Calculated properties

Compound	Space group	System	Theory	Remark	Result	experiment
IrCo2PtSi4	No. 47	-	revTPSS	-	mean density of states in a window of roughly ±0.2 eV centred on E_F 0.440 states/eV per atom; spin polarization near the Fermi level 9.85 %; max. atomic spin moment m_s 0.602 μB	-
Pt2Cu2Zn	No. 166	-	DFT (r2SCAN)	-	mean density of states in a window of roughly ±0.2 eV centred on E_F 0.409 states/eV per atom	-
cubic Laves phase PuPt2	-	-	DFT (PBEsol)	-	mean density of states in a window of roughly ±0.2 eV centred on E_F 2.675 states/eV per atom; spin polarization near the Fermi level 85.35 %; modulus of rigidity (Hill average) 87.08 GPa; E_VRH 226.2 GPa; C11 283.4 GPa; C12 138.8 GPa	-
Y2Pt3Pd3	No. 47	(001) in-plane biaxial strain of +1%	DFT (PBEsol)	-	mean density of states in a window of roughly ±0.2 eV centred on E_F 0.734 states/eV per atom; E_strain 1.874 meV/atom; ⟨σ_∥⟩ (tension positive) 1.909 GPa	-
CaAg2Ge2	No. 139	(001) plane strained biaxially by +4.5%, remaining dimensions unchanged	SCAN	-	mean density of states in a window of roughly ±0.2 eV centred on E_F 0.311 states/eV per atom	-
NbAlF5	No. 71	-	DFT (PBEsol)	doubtful: a missing or small moment may come from starting with too little spin, or none	mean density of states in a window of roughly ±0.2 eV centred on E_F 0.953 states/eV per atom	-
CoNi5Al	No. 107	-	GAM	-	mean density of states in a window of roughly ±0.2 eV centred on E_F 1.272 states/eV per atom; spin polarization near the Fermi level -72.46 %; max. atomic spin moment m_s 1.901 μB	-
Pd5Zn3	No. 65	(010) in-plane biaxial strain of +1.5%	DFT (PBEsol)	-	mean density of states in a window of roughly ±0.2 eV centred on E_F 0.382 states/eV per atom; E_strain 3.846 meV/atom; ⟨σ_∥⟩ (tension positive) 2.922 GPa	-
Ta4IrRhCo2	No. 38	at the lattice parameters of Zr4IrRhCo2	HISS	-	mean density of states in a window of roughly ±0.2 eV centred on E_F 0.393 states/eV per atom; spin polarization near the Fermi level 36.70 %; max. atomic spin moment m_s 1.947 μB	-
Hf8Pt	No. 139	-	SCAN+rVV10	-	mean density of states in a window of roughly ±0.2 eV centred on E_F 1.389 states/eV per atom	-
BaPdBi2	No. 63	-	DFT (LDA)	-	mean density of states in a window of roughly ±0.2 eV centred on E_F 0.341 states/eV per atom	-
Zr2VGe6	C222	-	BLYP	-	mean density of states in a window of roughly ±0.2 eV centred on E_F 0.460 states/eV per atom	-
TaPt2S3Se3	Cm	-	mBEEF	-	mean density of states in a window of roughly ±0.2 eV centred on E_F 0.472 states/eV per atom	-
Pd2AuTe6	No. 162	(0001) in-plane biaxial strain of +2.4%	DFT (r2SCAN)	-	mean density of states in a window of roughly ±0.2 eV centred on E_F 0.515 states/eV per atom; E_strain 9.994 meV/atom; ⟨σ_∥⟩ (tension positive) 2.612 GPa	-
BaZrN2	No. 166	(10-10) in-plane biaxial strain of +0.8%	DFT (PBEsol)	doubtful: the average over energy may be far from the value at the Fermi level itself, and can even change the other way	mean density of states in a window of roughly ±0.2 eV centred on E_F 0.185 states/eV per atom	-
Ca2PdCuP2	No. 187	(0001) in-plane biaxial strain of -1%	OFR2	-	mean density of states in a window of roughly ±0.2 eV centred on E_F 0.204 states/eV per atom; E_strain 3.282 meV/atom; ⟨σ_∥⟩ (tension positive) -2.663 GPa	-
Mn2Fe5Pd3	No. 10	-	hybrid DFT (HSE06)	-	mean density of states in a window of roughly ±0.2 eV centred on E_F 0.260 states/eV per atom; spin polarization near the Fermi level -22.04 %; max. atomic spin moment m_s 4.032 μB	-
Y3PbC	No. 221	(110) in-plane biaxial strain of -1.6%	MS2	-	mean density of states in a window of roughly ±0.2 eV centred on E_F 0.455 states/eV per atom	-
HfTa2N	Cmc21	-	DFT (PBEsol)	-	mean density of states in a window of roughly ±0.2 eV centred on E_F 0.585 states/eV per atom	-
MoFeCoGe	No. 216	-	WC	-	mean density of states in a window of roughly ±0.2 eV centred on E_F 0.771 states/eV per atom; avg. Fermi velocity v_F 2.542 10⁵ m/s; spin polarization near the Fermi level 45.99 %; max. atomic spin moment m_s 1.222 μB	-
TaSn2SSe5	No. 156	(0001) in-plane biaxial strain of -2.25%	SCAN	-	mean density of states in a window of roughly ±0.2 eV centred on E_F 0.243 states/eV per atom	-
FeCo4Cu3	Pmmm	+2% biaxial strain in the (100) plane	DFT (r2SCAN)	-	mean density of states in a window of roughly ±0.2 eV centred on E_F 0.532 states/eV per atom; spin polarization near the Fermi level -57.05 %; max. atomic spin moment m_s 3.117 μB	-
ScSbSTe2	No. 44	-	OFR2	-	mean density of states in a window of roughly ±0.2 eV centred on E_F 0.451 states/eV per atom	-
Ni3Rh3Al2	No. 47	-	optB88-vdW	-	mean density of states in a window of roughly ±0.2 eV centred on E_F 1.036 states/eV per atom; spin polarization near the Fermi level -11.06 %; max. atomic spin moment m_s 0.275 μB	-
UPt2Si2	P4/nmm	-	OFR2	-	mean density of states in a window of roughly ±0.2 eV centred on E_F 0.983 states/eV per atom; spin polarization near the Fermi level 53.43 %; max. atomic spin moment m_s 2.016 μB	ordered moment = 1.93 μB (tetragonal CaBe2Ge2-type, single crystal, for U, 2.3 K, unpolarized neutron diffraction)
V3Cr3Sb2	No. 155	under 5 GPa pressure	rSCAN	-	mean density of states in a window of roughly ±0.2 eV centred on E_F 0.750 states/eV per atom	-
Ca5Pb4Al	No. 123	-	DFT (PBEsol)	-	mean density of states in a window of roughly ±0.2 eV centred on E_F 0.394 states/eV per atom; modulus of rigidity (Hill average) 16.86 GPa; E_VRH 44.16 GPa; C11 53.55 GPa; C12 27.24 GPa; C13 34.08 GPa	-
InYSe2	No. 66	-	TASK	-	mean density of states in a window of roughly ±0.2 eV centred on E_F 0.189 states/eV per atom	-
HfRh5	No. 65	-	hybrid DFT (HSE06)	-	mean density of states in a window of roughly ±0.2 eV centred on E_F 0.718 states/eV per atom	-
MgLa2Li3Al4	No. 115	-	r2SCAN+SOC	-	mean density of states in a window of roughly ±0.2 eV centred on E_F 0.719 states/eV per atom	-
BaHfP2	No. 129	-	HSEsol	-	mean density of states in a window of roughly ±0.2 eV centred on E_F 0.058 states/eV per atom	-
La3ZrIr2Rh2	No. 99	-	vdW-DF-C09	-	mean density of states in a window of roughly ±0.2 eV centred on E_F 0.611 states/eV per atom	-